In the lab, Ga2O3 (R-3c) shows a density of 6.44 g/cm³ (alpha) and a = 4.979, c = 13.429 Å (α (corundum type), 297 K, X-ray diffraction). Within DFT-PBEsol, α-Ga2O3 is found to have a ρ_calc of 6.417 g/cc, a nearest-neighbor distance averaged over all atoms of 1.930 Å, an a of 5.000 Å, a c-axis lattice parameter of 13.45 Å and an average bond length from Ga to its 6 closest atoms of 2.004 Å. In the lab, MgAg (Pm-3m) shows a density of 6.042 g/cm³ (single crystal, 298 K). Within DFT-PBE, MgAg (space group C2/m) is found to have a ρ_calc of 5.838 g/cc, a nearest-neighbor distance averaged over all atoms of 2.869 Å, an a of 10.24 Å, a lattice constant b of 3.238 Å, a c-axis lattice parameter of 4.787 Å and a cell angle beta (conventional cell) of 108.6 °. Experiment gives PdSe2O5 (C2/c) a = 12.198, b = 5.55, c = 7.2 Å (193 K, X-ray diffraction, on the paper's own axes). PdSe2O5 (space group C2/c, #15) was studied in rVV10, where its ρ_calc equals 4.828 g/cc, its nearest-neighbor distance averaged over all atoms equals 1.784 Å, its a equals 12.21 Å, its lattice constant b equals 5.675 Å, its c-axis lattice parameter equals 7.174 Å and its cell angle beta (conventional cell) equals 107.7 °. Cs4HfZrI7Br5 (space group P1, #1) was studied in DFT-PBEsol, where its ρ_calc equals 4.841 g/cc, its nearest-neighbor distance averaged over all atoms equals 2.988 Å, its a equals 7.934 Å, its lattice constant b equals 7.941 Å, its c-axis lattice parameter equals 13.65 Å and its average distance from I to the nearest atom equals 2.850 Å. Th4O4SeS3 (space group I4mm, #107) was studied in DFT (r2SCAN), where its ρ_calc equals 8.873 g/cc, its nearest-neighbor distance averaged over all atoms equals 2.607 Å, its a equals 5.646 Å, its c-axis lattice parameter equals 13.71 Å, its average bond length from Se to its 13 closest atoms equals 3.204 Å and its average bond length from S to its 13 closest atoms equals 3.192 Å. InGaAl2P2N2 (space group Pm, #6) was studied in DFT-PBE, where its ρ_calc equals 4.109 g/cc, its nearest-neighbor distance averaged over all atoms equals 2.104 Å, its a equals 6.263 Å, its lattice constant b equals 3.559 Å, its c-axis lattice parameter equals 6.275 Å and its cell angle beta (conventional cell) equals 108.4 °. Within DFT-PBE, Sc4O3Se3 (space group R32, #155) is found to have a ρ_calc of 4.429 g/cc, a nearest-neighbor distance averaged over all atoms of 2.310 Å, an a of 5.966 Å, a c-axis lattice parameter of 16.96 Å and an average bond length from Se to its 4 closest atoms of 2.675 Å. In5Al3AsPSb6 (space group Pm, #6) was studied in DFT-PBEsol, where its ρ_calc equals 5.108 g/cc, its nearest-neighbor distance averaged over all atoms equals 2.621 Å, its a equals 8.852 Å, its lattice constant b equals 4.408 Å, its c-axis lattice parameter equals 12.43 Å and its cell angle beta (conventional cell) equals 90.05 °. Within DFT-PBEsol, La2OSeS (space group Pmn21) is found to have a ρ_calc of 5.767 g/cc, a nearest-neighbor distance averaged over all atoms of 2.581 Å, an a of 4.097 Å, a lattice constant b of 15.91 Å, a c-axis lattice parameter of 7.152 Å and an average bond length from S to its 3 closest atoms of 2.853 Å. TaGa2Ag (space group Fmmm) was studied in DFT-PBE, where its ρ_calc equals 10.42 g/cc, its nearest-neighbor distance averaged over all atoms equals 2.862 Å, its average bond length from Ga to its 12 closest atoms equals 2.892 Å and its average bond length from Ag to its 12 closest atoms equals 2.892 Å. In the lab, Ge3N4 (P63/m) shows a = 8.038, c = 3.074 Å (β). In the lab, Ge3N4 (hexagonal) shows a density of 5.25 g/cm³ (powder, 298 K). Within DFT-PBEsol, phenacite-type Ge3N4 is found to have a ρ_calc of 5.246 g/cc, a nearest-neighbor distance averaged over all atoms of 1.837 Å, an a of 8.057 Å, a c-axis lattice parameter of 3.084 Å and an average bond length from Ge to its 4 closest atoms of 1.841 Å. Within DFT-PBEsol, PdPt3Ge2Si2 (space group Pm, #6) is found to have a ρ_calc of 11.97 g/cc, a nearest-neighbor distance averaged over all atoms of 2.456 Å, an a of 5.709 Å, a lattice constant b of 3.598 Å, a c-axis lattice parameter of 6.034 Å and a cell angle beta (conventional cell) of 90.07 °. Within DFT-PBE, KMg3ZnAsO3 (space group Amm2) is found to have a ρ_calc of 3.118 g/cc, a nearest-neighbor distance averaged over all atoms of 2.122 Å, an a of 4.297 Å, a lattice constant b of 6.625 Å, a c-axis lattice parameter of 11.24 Å and an average bond length from Zn to its 2 closest atoms of 2.008 Å. When NaBaP (P-62m) is measured, a = 7.94, c = 4.676 Å (diffraction). NaBaP (space group P-62m) was studied in DFT-PBEsol, where its ρ_calc equals 3.854 g/cc, its nearest-neighbor distance averaged over all atoms equals 3.088 Å, its a equals 7.853 Å, its c-axis lattice parameter equals 4.630 Å and its average bond length from Ba to its 11 closest atoms equals 3.474 Å. LaYAl2O6 (space group P4/mmm) was studied in DFT-PBEsol, where its ρ_calc equals 6.091 g/cc, its nearest-neighbor distance averaged over all atoms equals 2.011 Å, its average bond length from La to its 12 closest atoms equals 2.648 Å and its average bond length from Y to its 12 closest atoms equals 2.614 Å. Within DFT-PBEsol, CaCdNi5Zn5 (space group P3m1) is found to have a ρ_calc of 7.494 g/cc, a nearest-neighbor distance averaged over all atoms of 2.512 Å, an a of 4.923 Å, a c-axis lattice parameter of 8.159 Å, an average bond length from Ca to its 19 closest atoms of 3.099 Å and an average bond length from Cd to its 19 closest atoms of 3.112 Å. Sn4SeSO6 (space group R3m, #160) was studied in DFT (r2SCAN), where its ρ_calc equals 5.606 g/cc, its nearest-neighbor distance averaged over all atoms equals 2.190 Å, its a equals 6.791 Å, its c-axis lattice parameter equals 15.17 Å, its average bond length from S to its 3 closest atoms equals 2.540 Å and its average bond length from Se to its 3 closest atoms equals 2.644 Å. TiGe2O6 (space group C222, #21) was studied in DFT (r2SCAN), where its ρ_calc equals 3.016 g/cc, its nearest-neighbor distance averaged over all atoms equals 1.744 Å, its a equals 5.409 Å, its lattice constant b equals 9.727 Å, its c-axis lattice parameter equals 6.051 Å and its average bond length from Ti to its 4 closest atoms equals 1.802 Å. Within DFT-PBE, BaSrHfTiO6 (space group Cm, #8) is found to have a ρ_calc of 6.671 g/cc, a nearest-neighbor distance averaged over all atoms of 2.177 Å, an a of 10.00 Å, a lattice constant b of 5.776 Å, a c-axis lattice parameter of 5.776 Å and a cell angle beta (conventional cell) of 125.3 °. AlGa7As4Sb4 (space group Pm, #6) was studied in DFT (r2SCAN), where its ρ_calc equals 5.236 g/cc, its nearest-neighbor distance averaged over all atoms equals 2.520 Å, its a equals 7.234 Å, its lattice constant b equals 4.180 Å, its c-axis lattice parameter equals 13.87 Å and its cell angle beta (conventional cell) equals 100.0 °. Within DFT-PBEsol, ScLa2FeO6 (space group R-3) (remark: not the ground state; doubtful) is found to have a ρ_calc of 6.310 g/cc, a nearest-neighbor distance averaged over all atoms of 2.086 Å, an a of 5.661 Å and a c-axis lattice parameter of 13.50 Å. Ta4N4SeS3 (space group I4mm, #107) was studied in DFT-PBEsol, where its ρ_calc equals 10.29 g/cc, its nearest-neighbor distance averaged over all atoms equals 2.278 Å, its a equals 5.025 Å, its c-axis lattice parameter equals 12.21 Å, its average bond length from S to its 13 closest atoms equals 2.855 Å and its average bond length from Se to its 13 closest atoms equals 2.861 Å. Within DFT-PBE, the zinc cadmium oxide ZnCd3O4 (space group P-43m, #215) is found to have a ρ_calc of 6.162 g/cc, a nearest-neighbor distance averaged over all atoms of 2.093 Å, an a of 5.010 Å, an average bond length from Cd to its 4 closest atoms of 2.226 Å and an average bond length from Zn to its 4 closest atoms of 2.013 Å. ZnCuSn6O8 (space group I4mm) was studied in rev-vdW-DF2, where its ρ_calc equals 5.826 g/cc, its nearest-neighbor distance averaged over all atoms equals 2.141 Å, its a equals 5.451 Å, its c-axis lattice parameter equals 18.59 Å, its average bond length from Cu to its 4 closest atoms equals 1.953 Å and its average bond length from Zn to its 4 closest atoms equals 2.006 Å. the hafnium titanium bromide HfTiBr8 (space group P2, #3) was studied in PBE+D3(BJ), where its ρ_calc equals 4.673 g/cc, its nearest-neighbor distance averaged over all atoms equals 2.483 Å, its a equals 6.397 Å, its lattice constant b equals 7.696 Å, its c-axis lattice parameter equals 6.568 Å and its cell angle beta (conventional cell) equals 107.9 °. Within DFT (r2SCAN), Ag4AuCuSn6 (space group R-3) is found to have a ρ_calc of 8.705 g/cc, a nearest-neighbor distance averaged over all atoms of 2.751 Å, an a of 7.501 Å, a c-axis lattice parameter of 16.49 Å, an average bond length from Au to its 8 closest atoms of 2.871 Å and an average bond length from Ag to its 8 closest atoms of 2.836 Å. Within DFT-PBE, intermetallic ZrSc3InGa (space group P3m1, #156) is found to have a ρ_calc of 5.248 g/cc, a nearest-neighbor distance averaged over all atoms of 2.903 Å, an a of 4.937 Å, a c-axis lattice parameter of 6.155 Å, an average bond length from Sc to its 11 closest atoms of 3.140 Å and an average bond length from Zr to its 11 closest atoms of 3.195 Å. When HgGa2Te4 (I-42m) is measured, a = 6.025, c = 12.037 Å (β). When HgGa2Te4 (defect chalcopyrite or defect stannite) is measured, the density is 6.42 g/cm³ (298 K). Within DFT (r2SCAN), the mercury gallium telluride HgGa2Te4 (space group I-42m, #121) is found to have a ρ_calc of 6.225 g/cc, a nearest-neighbor distance averaged over all atoms of 2.683 Å, an a of 5.992 Å, a c-axis lattice parameter of 12.64 Å and an average bond length from Ga to its 4 closest atoms of 2.658 Å. In experiments on LaAlO3 (R-3c), the density is 6.51 g/cm³ (rhombohedral perovskite) and a = 5.386, c = 13.191 Å (diffraction). Within DFT-PBE, rhombohedral perovskite LaAlO3 is found to have a ρ_calc of 6.373 g/cc, a nearest-neighbor distance averaged over all atoms of 2.036 Å, an a of 5.411 Å, a c-axis lattice parameter of 13.19 Å and an average bond length from La to its 6 closest atoms of 2.599 Å. Within DFT-PBEsol, GaB3P4 (space group P-43m, #215) is found to have a ρ_calc of 3.476 g/cc, a nearest-neighbor distance averaged over all atoms of 2.041 Å, an a of 4.762 Å, an average bond length from B to its 4 closest atoms of 2.017 Å and an average bond length from Ga to its 4 closest atoms of 2.211 Å. Within DFT-PBEsol, In4PSbAs2 (space group Pmm2, #25) is found to have a ρ_calc of 5.457 g/cc, a nearest-neighbor distance averaged over all atoms of 2.617 Å, an a of 4.341 Å, a lattice constant b of 8.717 Å, a c-axis lattice parameter of 6.127 Å and an average bond length from Sb to its 4 closest atoms of 2.789 Å. Within DFT-PBEsol, La2SeO6 (space group C2/c, #15) is found to have a ρ_calc of 5.921 g/cc, a nearest-neighbor distance averaged over all atoms of 1.975 Å, an a of 14.46 Å, a lattice constant b of 4.357 Å, a c-axis lattice parameter of 8.433 Å and a cell angle beta (conventional cell) of 107.2 °.